Calculated properties

compound & space group & case & measured & method & remark & result \\
\hline
Sc$_2$AsS & No. 12 & - & - & r2SCAN meta-GGA & - & volume 19.1 Å³/atom \\
In$_4$AgNi & No. 123 & at 6 GPa & - & HISS & without LO-TO splitting & top optical phonon 216 cm-1 \\
LiInRuH6 (lithium indium ruthenium hydride) & P312, #149 & - & - & TASK & - & mean electron mass 0.56 m_e \\
tritin tetraoxide (Sn$_3$O$_4$) & No. 14 & - & - & rVV10 & - & volume 17.2 Å³/atom \\
MgPt2 & P-62m & - & - & HSE06 hybrid DFT & - & calculated band gap 0.00 eV \\
Al$_4$Ga$_4$TeSe$_7$ & No. 156 & ε_[11-20] = -1%, uniaxial & - & r²SCAN+D3(BJ) & - & energy relative to the unstrained cell 0.741 meV/atom; uniaxial stress, positive in tension -0.942 GPa \\
Al$_2$CuSc$_3$ & No. 123 & - & - & DFT (PBEsol) & without LO-TO splitting & top optical phonon 290 cm-1 \\
V2Pd5Pt & I4/mmm & - & - & r2SCAN meta-GGA & - & density of states within about 0.4 eV of the Fermi level 0.927 states/eV per atom; spin polarisation near the Fermi level 56.38 %; highest zone-centre vibration of the computed cell 246.3 cm⁻¹; largest spin moment on one atom 1.728 μB; energy of mixing from VPt3 and VPd3 in the Pm-3m structure -18.54 meV/atom \\
KBr2Cl & R-3m & - & - & DFT-LDA & - & volume 41.3 Å³/atom \\
nickel disilicide (NiSi$_2$) & No. 140 & - & NiSi2 (Fm-3m): volume = 13.17 Å³/atom (diffraction) & WC & - & volume 12.3 Å³/atom \\
sulfurous anhydride (SO$_2$) & No. 43 & - & - & DFT (PBEsol) & - & lowest optical phonon at the zone centre (negative if imaginary) 50.58 cm⁻¹ \\
Ru$_2$WGe & No. 123 & - & - & DFT (PBEsol) & - & volume 13.9 Å³/atom \\
Al$_2$GaIn$_3$N$_6$ & No. 156 & biaxial ε$_∥$ = +2.4%, (0001) plane & - & HSE06 hybrid DFT & - & lattice constant a 3.405 Å; lattice constant c 16.10 Å; density 5.673 g/cm³; mean distance to the nearest neighbour 1.989 Å; shortest distance from In to its first shell of neighbours 2.106 Å; longest distance from In to its first shell of neighbours 2.186 Å \\
TiZrBa$_2$N$_4$ & No. 99 & biaxial ε$_∥$ = +2.4%, (001) plane & - & MACE-MPA-0 (machine-learned potential) & without LO-TO splitting & top optical phonon 745 cm-1 \\
SnIrMnTi & No. 216 & - & - & r2SCAN meta-GGA & - & hole mass (harmonic mean over directions) 0.360 m_e \\
BiBa$_2$I & No. 166 & - & - & r²SCAN0 & - & calculated smallest direct gap 2.362 eV \\
T′-phase lanthanum copper oxide & - & - & - & HISS & - & calculated band gap 0.00 eV \\
InCu$_2$ & No. 15 & biaxial ε$_∥$ = -1.2%, (010) plane & - & HSE06 hybrid DFT & - & lowest optical phonon at the zone centre (negative if imaginary) 51.15 cm⁻¹ \\
AlSc$_3$Si$_2$ & No. 71 & +3.38% shear, axes [100] and [010] & - & DFT-LDA & - & density of states within about 0.2 eV of the Fermi level 0.577 states/eV per atom; energy relative to the unstrained cell 7.254 meV/atom; shear stress 3.862 GPa \\
BaSr3C8 & C2 & - & - & r2SCAN meta-GGA & - & mean electron mass 0.54 m_e \\
Al2SeS & Pmn21 & - & - & SCAN+rVV10 & - & volume 24.2 Å³/atom \\
NbRuPdCu & Pmmm & - & - & TM & - & density of states within about 0.2 eV of the Fermi level 0.276 states/eV per atom; mean Fermi velocity 4.411 10⁵ m/s \\
InAuAgBS$_4$ & No. 82 & - & - & r2SCAN meta-GGA & - & energy of formation -0.38 eV/atom \\
CaAgRbH$_4$ & No. 107 & - & - & r2SCAN meta-GGA & without LO-TO splitting & top optical phonon 1470 cm-1 \\